First-principles data

Compound, Space group, System, Functional, Remark, Result, expt.
beta-cristobalite silica, "I4̄2d, tetragonal", -, mBJ, -, theoretical largest energy gap near the Fermi level 9.156 eV; theoretical energy gap between occupied and unoccupied states 9.156 eV, SiO2 (phase not stated): band gap = 9.0 eV (300 K)
(001) HgPb₂Br₄ surface, "C2/m, monoclinic", 21.7 Å thick layer, SOGGA, doubtful: it includes the strain energy of another functional's geometry, E_surf 0.16 J/m^2, -
(112̄0) copper diselenide surface, "P6₃/mmc, hexagonal", 9.5 Å thick layer, PBEsol, -, N(E) within ~0.2 eV of E_F 0.578 states/eV per atom, -
(110) RuFeAl₂ surface, "Fm3̄m, cubic", 8.3 Å thick layer, r2SCAN, doubtful: it includes the strain energy of another functional's geometry, E_surf 1.85 J/m^2, -
(001) AuSn surface, "Pnma, orthorhombic", 8.3 Å thick layer, HSEsol, -, theoretical VBM–CBM gap 0.00 eV, "bulk AuSn (B8_1, P63/mmc): band gap = 0 eV (a metal, no gap)"
CrPd₂Au₆, "C2/m, monoclinic", -, PBEsol+DMFT, not the ground state, largest long-lived d-shell local moment in the paramagnetic state 4.440 Bohr magnetons; maximum instantaneous local moment of a d shell 4.509 Bohr magnetons, -
CuNb2O6, P-1, "(100) surface, 10.9 Å film", MACE-MPA-0 (machine-learned potential), not the ground state, E_surf 0.62 J/m^2, -
(112̄0) ZrNiSi surface, "P6₃mc, hexagonal", 4.0 Å thick layer, r2SCAN, doubtful: it includes the strain energy of another functional's geometry, E_surf 2.30 J/m^2, -
ordered Mg₀.₂Zn₀.₈S₀.₈Te₀.₂, "R3m, rhombohedral", -, HSE06, -, lattice parameter a 3.976 Å; unit cell dimension c 48.68 Å; ρ 4.049 g/cc; mean nearest-neighbor separation 2.388 Å; minimum distance between any two atoms 2.329 Å, -
(110) TiTaNbRh surface, "F4̄3m, cubic", 4.5 Å thick layer, PBEsol+DMFT, -, largest long-lived d-shell local moment in the paramagnetic state 0.145 Bohr magnetons; maximum instantaneous local moment of a d shell 1.782 Bohr magnetons; quasiparticle mass enhancement factor m*/m_b 1.113, -
Sc₄SnC₂Se, "P6̄m2, hexagonal", -, r2SCAN, -, lattice parameter a 3.443 Å; unit cell dimension c 13.55 Å, -
scrutinyite-type tin dioxide, -, "Cd_Sn defect, 1 out of 8", RS-DDH, -, theoretical largest energy gap near the Fermi level 1.606 eV; theoretical energy gap between occupied and unoccupied states 1.582 eV; total spin moment per cell 2 Bohr magnetons; largest local spin magnetic moment μ_spin 0.352 Bohr magnetons, "SnO2 (Pbcn): band gap = 3.74 eV (film, optical transmission)"